Computed values

[hybrid DFT (HSE06)] FeCu2Ga4 (I4/mmm) (remark: doubtful: a missing or small moment may come from starting with too little spin, or none): softest optical mode frequency at q = 0 (negative if unstable) = 76.40 1/cm
[PET-OMAD-S (machine-learned potential)] Li4HgN2 (R-3m): c44 = 39.35 GPa, Poisson's ratio νH in the Hill approximation = 0.217, speed of sound (longitudinal, polycrystalline) = 4.796 km/s, aggregate shear-wave velocity VS = 2.882 km/s, Debye temperature ΘD from the average sound velocity = 428.6 K
[DFT (r2SCAN)] KTlSeS (Ima2), +1.5% uniaxial strain along [010]: strain energy = 0.671 meV per atom, axial stress under uniaxial loading (tensile positive) = 0.503 GPa
[DFT (r2SCAN)] InGa3As4 (Pmm2), +0.5% biaxial strain in the (010) plane: softest optical mode frequency at q = 0 (negative if unstable) = 59.02 1/cm
[optB88-vdW] AlBiTe2 (C2/c): average volume per atom = 32.6 A^3/atom
[SevenNet-0 (machine-learned potential)] InAl3P3Sb (P3m1), on the lattice of InGa3P3Sb: softest optical mode frequency at q = 0 (negative if unstable) = 48.04 1/cm
[DFT (r2SCAN)] TaPt2 (Immm), under an applied pressure of 3 GPa (remark: without LO-TO splitting): highest Γ-point phonon frequency = 175 1/cm
[PET-OMAD-S (machine-learned potential)] rutile tin dioxide, +3.6% (110) biaxial strain: average volume per atom = 12.9 A^3/atom; vs expt.: unstrained SnO2 (P42/mnm): volume 11.97 Å³/atom (diffraction)